Simulation summary

LDA run on W2MoReSe8 in Pm finished: mean atomic volume = 20.2 Å^3/atom
PBE run on Ge2SiC in R3m finished: unit-cell edge length a = 3.492 Å, lattice constant c = 18.48 Å, crystal density = 4.732 g/cm³, average nearest-neighbor distance ⟨d_NN⟩ = 2.128 Å, shortest Ge–neighbor distance in the first coordination shell = 2.041 Å, longest Ge bond length in the first coordination shell = 2.403 Å
LDA run on titanium monosilicide in Cmmm finished: D(E) averaged from about 0.2 eV below to about 0.2 eV above E_F = 0.528 states/eV per atom, avg. Fermi velocity v_F = 4.472 10⁵ m/s
PBEsol run on zinc selenide in P6_422 finished: crystal density = 5.936 g/cm³, average nearest-neighbor distance ⟨d_NN⟩ = 2.477 Å, unit-cell edge length a = 3.947 Å, lattice constant c = 8.978 Å, ⟨d⟩ from the Zn site to its 2 NNs = 2.477 Å [experiment: ZnSe (F-43m): density 5.263 g/cm³]
r2SCAN run on platinum cobalt nickel boride PtCo2NiB4 in Pm (remark: doubtful: it includes the strain energy of another functional's geometry) finished: ΔH_f = -0.15 eV atom⁻¹
PET-OMAD-S (machine-learned potential) run on WMoN2 in Imm2 finished: mean atomic volume = 10.0 Å^3/atom
rev-vdW-DF2 run on hafnium platinum selenide HfPtSe4 in C2/m finished: ΔH_f = -0.77 eV atom⁻¹
LDA run on SiH in P-3m1 finished: lowest optical-branch frequency at the BZ center (negative for an imaginary mode) = 379.2 1/cm
PBEsol run on Ni2GeSi in Pmm2, uniaxial strain ε = +3% along [100] finished: longest Ge bond length in the first coordination shell = 2.771 Å, mean transverse normal strain = -1.340 %
PBEsol run on Pd3Ni3GeSi2 in Pm finished: unit-cell edge length a = 6.205 Å, b-axis lattice constant = 3.388 Å, lattice constant c = 6.233 Å, crystal density = 9.046 g/cm³, average nearest-neighbor distance ⟨d_NN⟩ = 2.345 Å, β (conventional cell) = 119.0 deg
PET-OMat-S (machine-learned potential) run on Pd-Cu-Al-Sn compound PdCu4Al4Sn in Cm finished: mean atomic volume = 15.3 Å^3/atom
PBE+D3(BJ) run on WS2 in P63/mmc, +1.5% uniaxial strain along [1-100] finished: lowest optical-branch frequency at the BZ center (negative for an imaginary mode) = 29.19 1/cm, ⟨ε_∞⟩ = 11.68, n_avg (long-wavelength limit, mean over directions) = 3.418 [experiment: unstrained WS2 (3R, R3m): electronic permittivity 19 (in the basal plane, 298 K, derived from reflectance at 0.83 um); unstrained WS2 (layered, uniaxial, P63/mmc): refractive index 2.44 (at 1550 nm, along c, spectroscopic ellipsometry)]
LDA run on Ta-Nb-W-Al compound TaNb2W4Al in P4/mmm, (110) plane strained biaxially by +1.2% finished: D(E) averaged from about 0.2 eV below to about 0.2 eV above E_F = 0.914 states/eV per atom
PBEsol run on D019 Ni3Sn finished: mean atomic volume = 12.4 Å^3/atom [experiment: volume 12.89 Å³/atom (diffraction)]
vdW-DF-cx run on MgGeO2 in P4/nmm finished: computed bandgap = 1.07 eV
MS2 run on Na3As-type sodium antimonide finished: computed minimum direct energy gap = 0.874 eV [experiment: band gap 1.1 eV (α)]